With PBEsol, we obtain for RhCdTlF$_{6}$ in P312 a bulk elastic modulus of 34 GPa.
With LDA, we obtain for hafnon (hafnium silicate) (uniaxial strain ∥ [110]: -3%) a theoretical electronic band gap of 5.1 eV. Experimentally, unstrained HfSiO4 (amorphous) has a band gap of 6.0 eV.
With MACE-MPA-0+D3(BJ) (machine-learned potential), we obtain for calcium magnesium oxide in P4/nmm a heat of formation of -2.9 eV per atom.
Calculations on ZrSSe in P3m1 with r2SCAN+D3(BJ) yield an a of 3.728 Å, a c-axis lattice parameter of 6.013 Å, a ρ of 4.641 g/cm^3, an average nearest-neighbor distance of 2.604 Å and a mean interatomic distance between zirconium and its 6 nearest neighbouring atoms of 2.626 Å.
With MVS, we obtain for SnCrS$_{2}$ in R-3m (remark: not the ground state) a DOS within ~0.2 eV of E$_{F}$ of 0.199 states/eV per atom, a Fermi velocity averaged over the Fermi surface of 8.096 10⁵ m/s, a spin polarization near the Fermi level of 40.52 % and a maximum site-projected spin moment of 3.035 Bohr magnetons.
With PBEsol, we obtain for ZnLi$_{2}$Ba$_{3}$ in P4/mmm a DOS within ~0.2 eV of E$_{F}$ of 1.143 states/eV per atom, a Hill-averaged shear modulus G$_{H}$ of 9.20 GPa, a VRH Young's modulus of 22.56 GPa, a second-order elastic constant C$_{11}$ of 25.77 GPa, a second-order elastic constant C$_{12}$ of 8.45 GPa and a second-order elastic constant C$_{13}$ of 9.65 GPa.
Calculations on WTa$_{2}$ in I4/mmm with LDA+SOC yield a volume of 17 Å3/atom.
With PBEsol, we obtain for BiCdTlCl$_{6}$ in P312 a frequency of the lowest Γ-point optical mode (negative values denote imaginary frequencies) of 27.14 1/cm, an average ε$_{∞}$ of 3.746, a mean long-wavelength refractive index of 1.935 and a signed birefringence (n$_{ε}$ − n$_{ω}$) of -0.089.
With HSE06, we obtain for AlRhCaSi$_{2}$ in I-4m2 a heat of formation of -0.7 eV per atom.
Calculations on Al$_{3}$Fe$_{2}$Mn in P4/mmm (at 8 GPa) with HSE06 yield a theoretical electronic band gap of 0.0 eV.
Calculations on Ge8SiC in Imm2 (-3.6% biaxial strain in the (001) plane) with LDA yield a theoretical electronic band gap of 0.0 eV.
Calculations on TiHf$_{2}$S$_{6}$ in P-3m1 (biaxially strained by +2% in the (0001) plane) with HSE06+D3 yield a frequency of the lowest Γ-point optical mode (negative values denote imaginary frequencies) of 15.21 1/cm.
With PET-MAD-S 1.6 (machine-learned potential), we obtain for Lu$_{2}$Ba$_{3}$O$_{7}$ in I4/mmm (remark: without LO-TO splitting) a highest optical phonon frequency at Γ of 555 1/cm.
With PBEsol, we obtain for Al$_{3}$NiAg$_{2}$ in P4/mmm an in-plane ρ$_{0}$ × λ (⊥ c) of 12.88 10⁻¹⁶ Ω m², a ρλ figure of merit for c-axis transport of 17.02 10⁻¹⁶ Ω m², a Hill-averaged Poisson ratio of 0.355, a polycrystalline P-wave velocity of 5.137 km/s, an aggregate shear-wave velocity V$_{S}$ of 2.437 km/s and a Θ$_{D}$ (elastic) of 335.0 K.
Calculations on LaLuAg2Cu2Zn6 in Imm2 with rev-vdW-DF2 yield a theoretical electronic band gap of 0.0 eV.
With PBEsol, we obtain for CdYZn4 in P6/mmm a volume of 18 Å3/atom.
Calculations on α-cristobalite GeO2 in P41212 (-1.5% biaxial strain in the (100) plane) with revTPSS yield a theoretical E$_{g}$ (direct) of 3.751 eV. When unstrained GeO2 (rutile, P42/mnm) is measured, the band gap is 4.6 eV (single crystal, spectroscopic ellipsometry).
Calculations on Hf2NbCN in R3m with PBEsol yield a frequency of the lowest Γ-point optical mode (negative values denote imaginary frequencies) of 101.0 1/cm, a basal-plane ρ$_{e}$-ph at 300 K of 60.68 μΩ-cm, a phonon-induced electrical resistivity in the c direction at 300 K of 42.40 μΩ-cm, a total EPC strength λ of 0.324 and a conduction-electron mean free path at 300 K of 6.158 nm.
Calculations on ditantalum silicide in I4/mcm (uniaxial strain ∥ [100]: -1.2%) with r²SCAN yield a volume of 16 Å3/atom.
With MS-B86bl, we obtain for chalcopyrite AgInSe2 in I-42d a theoretical electronic band gap of 0.2 eV. As measured, it has a band gap of 1.18 eV.
Calculations on Rh$_{2}$NiTi$_{3}$ in P4/mmm with PBEsol yield a bulk elastic modulus of 198 GPa.
With PBEsol, we obtain for ordered ScSi$_{0.5}$Ge$_{0.5}$ in Amm2 (remark: without LO-TO splitting) a highest optical phonon frequency at Γ of 341 1/cm.
Calculations on CdPb3S3Se in R3m with BEEF-vdW yield a heat of formation of -0.6 eV per atom.
Calculations on In$_{2}$Cu$_{2}$AuPdZr$_{2}$ in P-4m2 with AM05 yield a DOS within ~0.2 eV of E$_{F}$ of 0.221 states/eV per atom.
With r²SCAN, we obtain for InScAg$_{2}$S$_{4}$ in I-4 (under +2.4% shear between [001] and [100]) a frequency of the lowest Γ-point optical mode (negative values denote imaginary frequencies) of 31.80 1/cm, an average ε$_{∞}$ of 6.004 and a mean long-wavelength refractive index of 2.450.
Calculations on silver aluminum selenide in P-4m2 (biaxially strained by -0.75% in the (001) plane) with r²SCAN yield a frequency of the lowest Γ-point optical mode (negative values denote imaginary frequencies) of 47.07 1/cm, an average lattice thermal conductivity at 300 K of 1.596 W/(m K), a lattice thermal conductivity perpendicular to the c axis at 300 K of 1.921 W/(m K), a lattice contribution to the c-axis thermal conductivity at 300 K of 0.944 W/(m K) and a direction-averaged lattice contribution to the thermal conductivity at 300 K with every element isotopically pure of 1.603 W/(m K).
Calculations on I$_{2}$Br in C2 (uniaxial strain ∥ [010]: +3%) with vdW-DF-C09 yield a volume of 37 Å3/atom.
With r2SCAN+rVV10, we obtain for ordered Zr$_{0.5}$Ti$_{0.5}$Se$_{1.5}$Te$_{0.5}$ in P3m1 a frequency of the lowest Γ-point optical mode (negative values denote imaginary frequencies) of 25.02 1/cm.
With PBEsol, we obtain for Zn$_{4}$MoZr in F-43m (biaxially strained by +0.5% in the (111) plane) a volume of 15 Å3/atom.
Calculations on Cs2AgCl in Cmcm with PET-MAD-S 1.6 (machine-learned potential) (remark: without LO-TO splitting) yield a highest optical phonon frequency at Γ of 140 1/cm.
Calculations on GaIn$_{3}$Sc$_{3}$N$_{7}$ in R3m with PET-OMat-S (machine-learned potential) yield a bulk elastic modulus of 178 GPa.
With PBEsol, we obtain for Sn$_{2}$BeMgP$_{4}$ in I-4 a harmonic mean of the directional hole effective masses of 0.243 m₀, a Hill-averaged shear modulus G$_{H}$ of 35.35 GPa, a VRH Young's modulus of 90.55 GPa, a second-order elastic constant C$_{11}$ of 96.54 GPa and a second-order elastic constant C$_{12}$ of 53.52 GPa.